At the PBE0@PBE level, the (010) face of monoclinic Cd<sub>2</sub>CaC<sub>3</sub>N<sub>6</sub> (space group C2/m, No. 12) (5.3 Å thick layer) shows an electron affinity of 2.12 eV.

According to DFT (PBE), the (110) face of α-tungsten disilicide (4.6 Å thick layer) has a surface energy of 2.23 J/m2.

At the DFT (r2SCAN) level, a sheet of Mo3SeS2Te3 (remark: doubtful: it includes the strain energy of another functional's geometry) shows an energy of mixing from MoSTe and MoSeTe as such sheets of 7.488 meV/atom.

At the DFT (PBEsol) level, the (11-20) surface of Al2Cu (space group P-3m1) (7.1 Å film) (remark: doubtful) shows a density of states within about 0.2 eV of the Fermi level of 0.494 states/eV per atom.

At the DFT (PBEsol) level, the (10-10) face of hexagonal Sc-Hf compound ScHf<sub>5</sub> (space group P-62m, No. 189) (9.5 Å thick layer) shows a density of states within about 0.2 eV of the Fermi level of 0.944 states/eV per atom.

According to DFT (r2SCAN), the (110) face of tetragonal Li-Bi compound LiBi (space group P4/mmm, No. 123) (9.4 Å thick layer) has a work function of 3.73 eV.

At the DFT (PBEsol) level, monoclinic Hg<sub>4</sub>AuAg<sub>3</sub>Te<sub>4</sub>I<sub>4</sub> (space group Pm, No. 6) (remark: doubtful) shows a hole mass (harmonic mean over directions) of 0.341 m_e.

At the DFT (r2SCAN) level, chalcopyrite silver gallium selenide shows a calculated smallest direct gap of 0.807 eV. As measured, AgGaSe2 (I-42d) has a band gap of 1.79 eV (single crystal, 80 K, optical absorption edge).

According to vdW-DF2, a free-standing 2D crystal of monoclinic lithium iron iodide (LiFeI<sub>4</sub>) (space group C2/m, No. 12) (1 monolayer) has a magnetic moment of 0.77 μB/atom.

At the PET-OMat-S (machine-learned potential) level, Al substituting for Ga (3-fold site) in LuCoGa5 (space group P4/mmm) (1 in 20) shows a substitution energy of -0.10 eV.

At the DFT (PBE) level, cubic platinum (space group Fm-3m, No. 225) shows a volume of 15.6 Å³/atom. In experiments on it, the volume is 15.08 Å³/atom (diffraction).

According to DFT (PBE), the (11-20) face of rhombohedral Al<sub>2</sub>PAs (space group R3m, No. 160) (4.0 Å thick layer) has a mean distance to the nearest neighbour of 2.348 Å, a distance between the film's outermost nuclei of 2.583 Å and a shortest distance between two atoms of 2.302 Å.